First-principles data

formula & symmetry & system & theory & remark & average volume per atom [Å³ per atom] & experiment \\
\hline
potassium palladium telluride (K₂Pd₃Te₄) & No. 69 & - & r2SCAN+rVV10+SOC & - & 29.1 & - \\
intermetallic MnFe₂Pt & No. 166 & - & BEEF-vdW & not the ground state & 13.8 & - \\
hcp Cd & - & uniaxial strain ε = -2.25% along [112̄0] & MACE-MPA-0 (machine-learned potential) & - & 22.9 & unstrained Cd (P63/mmc): volume = 21.59 Å³/atom (diffraction) \\
AgAlS2 & P3m1 & -0.8% biaxial strain in the (11-20) plane & PET-OMAD-S+D3(BJ) (machine-learned potential) & - & 17.1 & unstrained AgAlS2 (P3m1): volume = 18.14 Å³/atom (diffraction) \\
Mo₂WS₅Te & No. 8 & - & LDA & - & 18.5 & - \\
intermetallic LaYCo & No. 71 & at 8 GPa & LDA & - & 21.2 & - \\
CaCd2GeSi & I4mm & - & r2SCAN & - & 22.2 & - \\
Li2Sn2BrCl5 & P1 & - & MACE-MPA-0 (machine-learned potential) & - & 27.4 & - \\